Computed values

r2SCAN+rVV10 run on Na3TaSe4 (space group I-43m), (310) surface (remark: perhaps lowered by a distortion) finished: surface energy = 0.45 J/m²
GGA-PBEsol run on KCuIn₂S₄ (space group I-42m, no. 121) finished: magnetic moment = 0.00 μB per atom
r2SCAN+rVV10 run on RbGaC9Te2 (space group Pmna) finished: volume = 19.4 Å³ per atom
r2SCAN meta-GGA run on Zr₃AlGe₂Si₃ (021) (space group Cmcm, no. 63) finished: work function = 4.61 eV
r2SCAN+rVV10 run on BiInSe₃ (space group R3m, no. 160) finished: calculated least direct gap = 1.09 eV
r2SCAN meta-GGA run on GdY2Sc3O6(O2)3 (space group P1) finished: volume = 11.8 Å³ per atom
HSE06 hybrid DFT run on Cd₃BeO₄ (space group Pmn2₁, no. 31) finished: formation energy = -1.42 eV per atom
a Pourbaix diagram (r2SCAN, with tabulated energies of ions and oxides) run on calcium iridate (space group P2₁/c, no. 14), pH: 7 finished: driving force to decompose in water at pH 7 and 1.23 V = 0.30 eV per atom, share of its atoms other than O and H that dissolve or leave as gas at pH 7 and 1.23 V = 50 %, volume of the solids with oxygen that it turns into at pH 7 and 1.23 V, over its own = 0.6